Au<sub>2</sub>Ni<sub>4</sub>MnMgN<sub>2</sub> in I4/mmm by DFT-PBEsol (remark: not the ground state) → average volume per atom 11.5 Å³ per atom
Y<sub>3</sub>Se<sub>2</sub>SF<sub>3</sub> in R32 by DFT-r2SCAN → average volume per atom 17.8 Å³ per atom
Ir<sub>4</sub>P<sub>4</sub>Te<sub>3</sub>S in R3, biaxial ε<sub>∥</sub> = +3%, (0001) plane by BLYP → average volume per atom 20.0 Å³ per atom
Cs<sub>3</sub>TeF in Pm-3m by PET-OMAD-S+D3(BJ) (machine-learned potential) → average volume per atom 36.0 Å³ per atom
TiSn<sub>2</sub>S<sub>6</sub> in C2/m by rVV10 → average volume per atom 22.5 Å³ per atom
BNbO<sub>4</sub> in F-43m by DFT-PBEsol → average volume per atom 18.3 Å³ per atom; vs expt.: BNbO4 (I41/amd): volume 8.81 Å³/atom (diffraction)
Zn<sub>3</sub>MgSe<sub>3</sub>Te in P3m1, biaxial ε<sub>∥</sub> = -0.5%, (11-20) plane by DFT-PBEsol → average volume per atom 24.5 Å³ per atom
NiC<sub>2</sub>N<sub>2</sub>Se<sub>2</sub> in C2/m by r²SCAN+rVV10 → average volume per atom 17.3 Å³ per atom
VCu<sub>3</sub>S<sub>3</sub>Se in R3m, under uniaxial strain of +0.75% in the [11-20] direction by vdW-DF3-opt2 → average volume per atom 19.5 Å³ per atom
cubic FeBaO<sub>3</sub>, biaxial ε<sub>∥</sub> = +1.2%, (111) plane by DFT-r2SCAN → average volume per atom 12.5 Å³ per atom; vs expt.: unstrained FeBaO3 (R3m): volume 13.08 Å³/atom (293 K, diffraction)
4H-zinc sulfide, under uniaxial strain of +0.8% in the [0001] direction by Stillinger-Weber (force field) → average volume per atom 19.8 Å³ per atom; vs expt.: unstrained ZnS (4-layer polytype, P63mc): volume 19.81 Å³/atom (diffraction)
Al<sub>2</sub>Rh<sub>3</sub>Fe in P4/mmm, under uniaxial strain of +3% in the [100] direction by DFT-r2SCAN → average volume per atom 13.4 Å³ per atom